{"formula": "Fe2P", "sg": "P-62m", "observed": "volume = 11.42 Å³/atom (85 K, diffraction)", "xc": "OFR2", "volume per atom [Å³ per atom]": 11}
{"formula": "HfAg", "sg": "P4/nmm", "xc": "revPBE", "formation enthalpy [eV/atom]": -0.1}
{"formula": "rock salt CsF", "sg": "Fm-3m", "observed": "volume = 27.11 Å³/atom (diffraction)", "xc": "r2SCAN-L", "volume per atom [Å³ per atom]": 27}
{"formula": "phenakite (Be2SiO4)", "observed": "C33 = 391 GPa, C44 = 91.4 GPa", "xc": "revTPSS", "c33 [GPa]": 378, "c44 [GPa]": 82.7, "c66 [GPa]": 90.4}
{"formula": "B1 NaI", "observed": "band gap = 5.9 eV (rock salt, mostly low-temperature values)", "xc": "HSE06, corrected for spin-orbit coupling", "calculated energy gap [eV]": 4.3}
{"formula": "Li2BeF4", "sg": "R-3", "observed": "volume = 10.82 Å³/atom (diffraction)", "xc": "r2SCAN", "volume per atom [Å³ per atom]": 11}
{"formula": "ScCl3", "sg": "R-3", "observed": "volume = 26.11 Å³/atom (293 K, diffraction)", "xc": "SCAN", "volume per atom [Å³ per atom]": 27}
{"formula": "CrCl2", "sg": "Pnnm", "xc": "LAK", "remark": "in its own antiferromagnetic order", "magnetic moment per atom [μB per atom]": 0.0}
{"formula": "RhSi", "sg": "P21/c", "observed": "a = 4.589, b = 4.573, c = 5.524 Å (powder, on the paper's own axes)", "xc": "r2SCAN+rVV10", "unit-cell parameter a [Å]": 4.557, "unit-cell edge length b [Å]": 4.566, "c-axis lattice parameter [Å]": 5.557, "crystallographic angle β [degrees]": 115.28}
{"formula": "A15 V3Sn", "sg": "Pm-3n", "observed": "volume = 15.44 Å³/atom (diffraction)", "xc": "r2SCAN+rVV10", "volume per atom [Å³ per atom]": 16}
{"formula": "scheelite-type EuWO4", "xc": "revPBE", "spin moment at the Eu site [μ_B]": 6.69, "spin moment at the W site [μ_B]": 0.05}
{"formula": "K2Mg(CO3)2", "sg": "R-3m", "observed": "a = 5.154, c = 17.288 Å (single crystal, synchrotron single-crystal XRD)", "xc": "PBE0", "unit-cell parameter a [Å]": 5.152, "c-axis lattice parameter [Å]": 17.594}
{"formula": "LaCuOSe", "sg": "P4/nmm", "xc": "rev-vdW-DF2", "formation enthalpy [eV/atom]": -2.1}
{"formula": "Pd3Si", "sg": "Pnma", "observed": "formation enthalpy = -252.3 kJ/mol", "xc": "OFR2", "formation enthalpy [eV/atom]": -0.6}
{"formula": "ThO2", "sg": "Fm-3m", "observed": "volume = 14.57 Å³/atom (diffraction)", "xc": "rev-vdW-DF2", "volume per atom [Å³ per atom]": 15}
{"formula": "ZnAl2O4 spinel", "sg": "Fd-3m", "observed": "highest zone-centre phonon = 758 cm⁻¹ (single crystal, Raman)", "xc": "B3LYP", "remark": "without LO-TO splitting", "highest phonon wavenumber at q = 0 (without LO–TO splitting) [cm^-1]": 774}
{"formula": "In4Te3", "sg": "Pnnm", "observed": "band gap = 0.48 eV (In4Se3 type, orthorhombic, direct)", "xc": "PBEsol", "calculated minimum vertical gap between the valence and conduction bands [eV]": 0.06}
{"formula": "Fe3Al2Si4", "sg": "Cmcm", "xc": "vdW-DF3-opt2", "magnetic moment per atom [μB per atom]": 0.0}
{"formula": "CaAlSiN3", "sg": "Cc", "xc": "vdW-DF3-opt2", "unit-cell parameter a [Å]": 9.872, "unit-cell edge length b [Å]": 5.661, "c-axis lattice parameter [Å]": 5.046, "crystallographic angle β [degrees]": 90.15}
{"formula": "spinel CuV2S4", "observed": "a = 9.808 Å (spinel)", "xc": "revPBE", "unit-cell parameter a [Å]": 9.922}
{"formula": "CaB6", "sg": "Pm-3m", "observed": "formation enthalpy = -28.6 kcal/mol (298 K)", "xc": "LDA", "formation enthalpy [eV/atom]": -0.4}
{"formula": "Ba2TbNbO6", "sg": "I4/m", "observed": "Ba(Tb0.5Nb0.5)O3 (alloy, perovskite): static permittivity = 39 (ceramic, at microwave frequencies)", "xc": "HSEsol", "static dielectric constant": 41}
{"formula": "A15 Mo3Si", "xc": "r2SCAN+D4", "bulk modulus K [GPa]": 271}
{"formula": "wurtzite AlN", "sg": "P63mc", "observed": "band gap = 6.1 eV (wurtzite, 0 K)", "xc": "HSEsol", "calculated minimum vertical gap between the valence and conduction bands [eV]": 5.68}